DFT results

Calculations on HfZr2STe5 in Cm, monoclinic (+1% biaxial strain in the (001) plane, other dimensions held) with r²SCAN+D3(BJ) yield a calculated band gap of 0.00 eV. With HSE06, we obtain for SrIrNi in Imma, orthorhombic (-1.6% uniaxial strain along [100]) a calculated band gap of 0.00 eV. Calculations on GaInPAs in Pmm2, orthorhombic with r2SCAN yield a calculated band gap of 0.72 eV. With HSE06+D3(BJ), we obtain for C12F8N4S2 in C2/m (at 3 GPa) a calculated band gap of 0.61 eV. With HSE06, we obtain for ScMnPb in Pnma, orthorhombic a calculated band gap of 0.00 eV. With r²SCAN+rVV10, we obtain for PdAu5Ag4 in Cmmm, orthorhombic a calculated band gap of 0.00 eV. Calculations on Cr4BC in I422, tetragonal (+1.6% biaxial strain in the (001) plane) with HSE06 yield a calculated band gap of 0.00 eV. Calculations on HfRhNiZn in I-4m2, tetragonal with PBEsol+DMFT yield a calculated band gap of 0.00 eV. With HSE06, we obtain for MgNa2SnTe4 in I-4, tetragonal (remark: doubtful: it relaxed to a cell whose proportions differ from the given one's by over 8%) a calculated band gap of 2.26 eV. Calculations on RuP4 in C2221, orthorhombic with HSE12s+SOC yield a calculated band gap of 1.59 eV. In the lab, RuP4 (r, CdP4 type, P21/c) shows a band gap of 0.38 eV (powder, 300 to 500 K, thermal gap, twice the resistivity activation energy, resistivity vs temperature). With HISS, we obtain for LuAgP2 in P4/nmm, tetragonal (on the lattice of LuCuP2) a calculated band gap of 0.00 eV. Calculations on In2C3P6 in Cmmm, orthorhombic with HSE12s yield a calculated band gap of 0.00 eV. Calculations on α-nitrogen (N) (at 2 GPa) with DD-PBE0 yield a calculated band gap of 13.40 eV. As measured, N2 (Pa-3) has an optical gap of 8.5 eV (film, 6 K, VUV absorption). Calculations on Sn2CuO3 in Pmmn with SCAN yield a calculated band gap of 0.00 eV. With PBEsol, we obtain for CdZnO2 in I41/amd, tetragonal (at 2.5 GPa) a calculated band gap of 0.00 eV. Calculations on Si2H4O2SSe in Pc, monoclinic (at 3 GPa) with MS-PBEl yield a calculated band gap of 3.66 eV.